First-principles data

crystal	space group	system	expt.	method	remark	result
In<sub>2</sub>Ga<sub>2</sub>Al<sub>3</sub>Sb<sub>7</sub>	R3m, rhombohedral	-	-	DFT (PBEsol)	-	G<sub>Hill</sub> 25.83 GPa; Hill Young's modulus E<sub>H</sub> 65.94 GPa; C<sub>11</sub> 86.84 GPa; C<sub>12</sub> 32.60 GPa; C<sub>13</sub> 27.10 GPa; C<sub>33</sub> 95.26 GPa
AgInTe2	I-42d	-2.4% biaxial strain in the (100) plane, other dimensions held	unstrained AgInTe2 (I-42d): band gap 0.96 eV	M11	-	computed band gap E<sub>g</sub> 5.16 eV
MgSc<sub>3</sub>Ag<sub>2</sub>	P4/mmm, tetragonal	-	-	DFT-LDA	-	average volume per atom 19.9 Å³/atom
Ta<sub>2</sub>RuV<sub>2</sub>N<sub>5</sub>	P3m1, trigonal	-	-	DFT (r2SCAN)	-	mass density 10.72 g/cc; nearest-neighbor distance averaged over all atoms 2.102 Å; lattice constant a 2.862 Å; lattice constant c 13.86 Å; avg. NN distance at the Ru site (6 neighbors) 2.288 Å
NaMnSe2	I-4m2	-	-	hybrid DFT (HSE06)	-	computed band gap E<sub>g</sub> 0.00 eV
FeIr5	Cmmm	+1.2% uniaxial strain along [100]	-	DFT (PBEsol)	-	net magnetic moment μ 0.00 μB per atom
Zr3Pt2	P-3m1	-	-	DFT (PBEsol)	-	D(E) averaged from about 0.2 eV below to about 0.2 eV above E<sub>F</sub> 1.118 states/eV per atom; G<sub>Hill</sub> 8.43 GPa; Hill Young's modulus E<sub>H</sub> 24.77 GPa; C<sub>11</sub> 162.6 GPa; C<sub>12</sub> 157.7 GPa; C<sub>13</sub> 118.3 GPa
W6B3C	Amm2	-	-	hybrid DFT (HSE06)	-	D(E) averaged from about 0.2 eV below to about 0.2 eV above E<sub>F</sub> 0.397 states/eV per atom
stannite CuZn<sub>2</sub>InS<sub>4</sub>	I-42m, tetragonal	+1.6% axial strain in the [110] direction	-	DFT (r2SCAN)	-	softest optical mode frequency at q = 0 (negative if unstable) 82.64 cm⁻¹
Sr<sub>2</sub>CuInO<sub>3</sub>S	P4/nmm, tetragonal	+0.8% (001) biaxial strain	unstrained Sr2CuInO3S (P4/nmm): band gap 2.29 eV (powder, diffuse reflectance)	DSH	-	computed E<sub>g</sub>^dir 2.977 eV
PbNb<sub>2</sub>O<sub>6</sub>	C2/m, monoclinic	+1.5% (001) biaxial strain	-	DFT (PBEsol)	-	softest optical mode frequency at q = 0 (negative if unstable) 51.56 cm⁻¹
Ca<sub>2</sub>Zn<sub>4</sub>S<sub>2</sub>TeSe<sub>3</sub>	C2, monoclinic	-	-	DFT-LDA	-	m<sub>e</sub>* 0.15 m_e
Pt<sub>4</sub>AgTiCu<sub>4</sub>	Pmmm, orthorhombic	-	-	DFT (r2SCAN)	-	average volume per atom 14.0 Å³/atom
ordered SrSe<sub>0.5</sub>Te<sub>0.5</sub>	R-3m, rhombohedral	-	-	DFT (r2SCAN)	-	average volume per atom 34.2 Å³/atom
Na<sub>2</sub>CdSnS<sub>4</sub>	I-4, tetragonal	-	-	vdW-DF3-opt1	-	average volume per atom 25.8 Å³/atom
Hf<sub>2</sub>CrN<sub>3</sub>	Immm, orthorhombic	+0.75% (001) biaxial strain	-	DFT (PBEsol)	-	average volume per atom 10.7 Å³/atom
NaMoCl<sub>6</sub>	R-3, rhombohedral	+3% axial strain in the [0001] direction	-	PBEsol+DMFT	-	largest lasting magnetic moment of any d shell in the paramagnetic regime 0.911 μ_B; largest unscreened (instantaneous) d-shell local moment 1.815 μ_B; ratio of the quasiparticle effective mass to the band mass 1.766
Co<sub>2</sub>NiGa<sub>3</sub>	P4/mmm, tetragonal	-	-	WC	-	D(E) averaged from about 0.4 eV below to about 0.4 eV above E<sub>F</sub> 0.536 states/eV per atom
YSH	P-6m2	+1.6% biaxial strain in the (11-20) plane	-	AM05	-	strain energy per atom 4.937 meV atom⁻¹; ⟨σ<sub>∥</sub>⟩ (tension positive) 3.332 GPa
MgZr2In	Cmmm	-	-	r2SCAN+D3(BJ)+SOC	-	D(E) averaged from about 0.4 eV below to about 0.4 eV above E<sub>F</sub> 0.780 states/eV per atom
RuPdZn<sub>2</sub>	P4/mmm, tetragonal	-	-	PET-OMAD-S (machine-learned potential)	-	average volume per atom 13.4 Å³/atom
CuInSn	P42/mmc	-	-	DFT (r2SCAN)	-	intrinsic resistivity at 300 K 8.1 μΩ cm
La<sub>2</sub>Y<sub>2</sub>Sn<sub>2</sub>O	I4/mmm, tetragonal	-	-	SevenNet-l3i5 (machine-learned potential)	without LO-TO splitting	highest phonon wavenumber at q = 0 (without LO–TO splitting) 276 cm⁻¹
HfSeTe	P3m1, trigonal	-	-	HSE06+D3(BJ)	-	average volume per atom 25.9 Å³/atom
Li<sub>2</sub>B	R-3m, rhombohedral	-	-	DFT (r2SCAN)	-	intrinsic resistivity at 300 K 12.4 μΩ cm
SrPb<sub>4</sub>	I4/mmm, tetragonal	-	-	hybrid DFT (HSE06)	-	formation energy from the elements -0.20 eV atom⁻¹
Ag	-	-	plasma energy 9 eV	DFT (PBEsol)	-	D(E) averaged from about 0.4 eV below to about 0.4 eV above E<sub>F</sub> 0.262 states/eV per atom; orientationally averaged unscreened plasma frequency 9.211 eV; orientation-averaged ρλ product 8.332 10⁻¹⁶ Ω m²
Co<sub>2</sub>AgSi<sub>2</sub>	P4/mbm, tetragonal	-	-	DFT (r2SCAN)	-	intrinsic resistivity at 300 K 13.1 μΩ cm
Nb<sub>2</sub>AlSb<sub>3</sub>	P-4m2, tetragonal	-	-	HISS	-	computed band gap E<sub>g</sub> 0.00 eV
ordered Ge<sub>0.3</sub>Si<sub>0.7</sub>	R3m, rhombohedral	-	-	DFT (r2SCAN)	-	m<sub>e</sub>* 0.26 m_e
LaAgCu<sub>4</sub>	F-43m, cubic	-	-	DFT-LDA	-	formation energy from the elements -0.16 eV atom⁻¹
Sr3In2As4	C2/m	-	-	DFT (PBEsol)	-	average volume per atom 29.4 Å³/atom